Computed values

At the PET-OMat-S (machine-learned potential) level, InGa₂Al₂P₅ (#119) shows a bulk modulus K of 75 GPa.
According to PET-OMAD-S (machine-learned potential), Cu₂SnS₃ (#44) (at a pressure of 3 GPa) has a volume of 19 Å^3/atom. Experiment gives Cu2SnS3 (Cc) at ambient pressure a volume of 20.06 Å³/atom (293 K, diffraction).
According to DFT-r2SCAN, LaPtP (#194) (at the lattice parameters of LaPtAs) has an average nearest-neighbor distance ⟨d_NN⟩ of 2.764 angstrom and an average nearest-neighbor distance at the 3-coordinate P site of 2.522 angstrom.
At the DFT-PBEsol level, Rb2AuBi (Cmcm) shows an elastic Debye temperature θ_D of 95.16 K.